First-principles data

We ran GW (G₀W₀@r²SCAN) on tetragonal ZrTiO4 (zirconium titanate) in P-421m and found that its computed Eg (direct) is 4.090 eV. In experiments on ZrTiO4 (alloy, Pbcn), the band gap is 3.65 eV (diffuse reflectance at room temperature).

When a sheet of PbZnSeTe in P3m1 (2 layers) is calculated with HSEsol, the computed Eg (direct) is 1.254 eV.

We ran DFT-HSE06 on the (010) facet of monoclinic AlIn4As3Sb2 in Cm (8.7 Å slab) and found that its computed Eg (direct) is 1.536 eV.

We ran DFT-HSE06 on trigonal Zr2HfSiC4 in P3m1 and found that its computed Eg (direct) is 1.717 eV.

When orthorhombic YbBr2 (ytterbium(II) bromide) in Pbca is calculated with DFT-HSE06 (remark: doubtful), the computed Eg (direct) is 3.152 eV.

When monoclinic Ta2Ba2O7 in C2/m is calculated with DFT-HSE06, the computed Eg (direct) is 5.760 eV.

We ran DFT-PBEsol on the (100) facet of monoclinic AuAsTe in C2/m (5.7 Å slab) and found that its computed Eg (direct) is 1.053 eV.

We ran DFT-HSE06 on the (100) surface of BaZnTiSe4 in P4/nbm (16.3 Å film) and found that its computed Eg (direct) is 2.819 eV.

When the (100) facet of tetragonal NaRbO in P4/nmm (8.1 Å slab) is calculated with DFT-PBEsol, the computed Eg (direct) is 0.727 eV.

We ran LAK on the (100) facet of orthorhombic In3PAs2 in Imm2 (8.5 Å slab) and found that its computed Eg (direct) is 1.498 eV. When bulk In3PAs2 (alloy, F-43m) is measured, the band gap is 0.7 eV (0 K, transmission edge and photoluminescence).

We ran DFT-HSE06 on a (100)-cut slab of LiKS (≈13-Å-thick layer) and found that its computed Eg (direct) is 3.448 eV.

We ran DFT-r2SCAN on a (101)-cut slab of W2Ca3N6 (ca. 8 Å thick, in the ordered crystal's own setting, outermost N sites occupied by As) and found that its computed Eg (direct) is 0.901 eV.

We ran HSE12 on the (10-10) facet of rhombohedral SnCdCl6 in R-3 (9.0 Å slab) and found that its computed Eg (direct) is 3.187 eV.

When a (10-10)-cut slab of RhAgRb2Cl6 (ca. 12 Å thick, in the ordered crystal's own setting, outermost Rb sites occupied by K) is calculated with HISS, the computed Eg (direct) is 3.757 eV.

We ran DFT-HSE06 on the (001) facet of cubic PdPS (palladium phosphide sulfide) in P213 (11.6 Å slab) and found that its computed Eg (direct) is 0.457 eV. Experiment gives bulk PdPS (Pbcn) an optical gap of 1.38 eV (single crystal, 298 K, optical transmission).

When a (0001)-cut slab of Mg3Bi2 (magnesium bismuthide) (roughly 14 Å in thickness, outermost Bi sites occupied by Sb) is calculated with HSE12s, the computed Eg (direct) is 0.683 eV.

When the (100) facet of orthorhombic Al4GaP4As in Imm2 (7.8 Å slab) is calculated with r²SCAN+D3(BJ), the computed Eg (direct) is 1.712 eV.

We ran HISS on the (11-20) facet of hexagonal SrLiP in P-6m2 (8.5 Å slab) and found that its computed Eg (direct) is 1.179 eV.

We ran DFT-r2SCAN on monoclinic Sr2ZnNBi in P21/m and found that its computed Eg (direct) is 0.553 eV.

When the (010) facet of monoclinic Pb5S2SeTe2 in C2/m (8.7 Å slab) is calculated with DFT-HSE06, the computed Eg (direct) is 1.681 eV.

When the (11-20) facet of trigonal Cu2CaS2 in P-3m1 (7.7 Å slab) is calculated with DFT-HSE06, the computed Eg (direct) is 2.240 eV.

When a (110)-cut slab of BiTl5Te4 (ca. 9 Å thick, in the ordered crystal's own setting, outermost Tl sites occupied by In) is calculated with HSE12s, the computed Eg (direct) is 1.099 eV.

We ran DFT-HSE06 on the (100) surface of Cd5HgTe6 in C2 (13.8 Å film) and found that its computed Eg (direct) is 1.735 eV.

We ran TM on the (100) facet of monoclinic Sn2CaK2S4 in C2/m (19.5 Å slab) and found that its computed Eg (direct) is 1.251 eV.

When the (010) facet of orthorhombic GaInN2 in Pmc21 (11.6 Å slab) is calculated with DFT-HSE06, the computed Eg (direct) is 1.499 eV. When In0.5Ga0.5N (alloy, wurtzite, P63mc) is measured, the band gap is 1.75 eV (film, 295 K, optical absorption).

When the (11-20) facet of trigonal PbMg2S3 in P-3m1 (5.7 Å slab) is calculated with DFT-HSE06, the computed Eg (direct) is 0.874 eV.

We ran DFT-r2SCAN on tetragonal HgNaCsTe2 in I-4m2 and found that its computed Eg (direct) is 0.788 eV.

We ran HISS on the (11-20) facet of hexagonal PdY2As2 in P63mc (6.4 Å slab) and found that its computed Eg (direct) is 0.545 eV.

When the (100) facet of tetragonal ZnBe3O4 in I-42m (10.0 Å slab) is calculated with HISS, the computed Eg (direct) is 2.639 eV.

When the (010) facet of orthorhombic Mg2RaS3 in Immm (7.8 Å slab) is calculated with HISS, the computed Eg (direct) is 3.233 eV.

We ran HISS+SOC on K3LaF6 in C2/m and found that its computed Eg (direct) is 8.929 eV.

When orthorhombic Zn2Cd3S3Se2 in Imm2 is calculated with DFT-r2SCAN, the computed Eg (direct) is 1.428 eV.